Computed values

| Crystal | Space group | System | lab value | Method | Remark | Result |
|---|---|---|---|---|---|---|
| CuFeMnS$_4$Tl$_2$ | No. 93 | - | - | r2SCAN+rVV10 | - | min(E$_{non}$-FM) − E$_{FM}$ -312 meV per magnetic atom |
| Cl$_2$Cs$_2$Fe$_2$O$_3$ | No. 155 | - | - | PBE | - | total magnetic moment per atom 0.0 μB per atom |
| CuLiS | No. 194 | - | - | r2SCAN+rVV10 | - | formation energy from the elements -0.8 eV per atom |
| AgFeO(SO4) | C2/c | - | - | r2SCAN | - | atomic volume 12 A^3/atom |
| Tm3Co3Ni4B2 | R3m | - | - | PBE | - | atomic volume 13 A^3/atom |
| MgSnTe$_4$Tl$_2$ | No. 121 | - | - | r2SCAN+rVV10 | - | G 15 GPa; Young's modulus of elasticity 37 GPa |
| Re4Rh3Ge | P-6m2 | - | - | r2SCAN | - | formation energy from the elements 0.0 eV per atom |
| F$_2$Mn | No. 162 | - | F2Mn (P42/mnm): volume 13.11 Å³/atom (diffraction) | r2SCAN+U+rVV10 | - | atomic volume 13 A^3/atom |
| Be$_3$F$_9$LiSr | No. 146 | - | - | r2SCAN | - | ρ 2.75 g/cm3; formation energy with respect to competing phases 47 meV per atom; cohesive energy 5.21 eV per atom |
| Br$_2$CdITl | No. 140 | - | - | r2SCAN+rVV10 | - | atomic volume 33 A^3/atom |
| AuRb$_2$Sn | No. 15 | no spin | - | r2SCAN | - | atomic volume 40 A^3/atom |
| BaFeO$_6$RaW | No. 66 | - | - | r2SCAN+U | - | formation energy from the elements -2.6 eV per atom |
| Cl$_5$OP | No. 11 | - | - | r2SCAN+D4 | - | total magnetic moment per atom 0.0 μB per atom |
| H$_3$O$_3$Tm | No. 1 | - | - | optB86b-vdW | 4f moments left out | total magnetic moment per atom 0.0 μB per atom |
| NbOTe | No. 129 | - | - | r2SCAN+rVV10 | - | ρ 7.01 g/cm3; formation energy with respect to competing phases 108 meV per atom; cohesive energy 5.63 eV per atom; Fermi-level density of states 0.12 per eV per atom |
| CSi | No. 187 | - | CSi (6H, P63mc): density 3.22 g/cm³ (ceramic, hot pressed, 92% 6H with minor other polytypes, minimal porosity); CSi (phase not stated): cohesive energy 1227 kJ/mol (0 K) | PBE | - | ρ 1.55 g/cm3; formation energy with respect to competing phases 503 meV per atom; cohesive energy 5.91 eV per atom |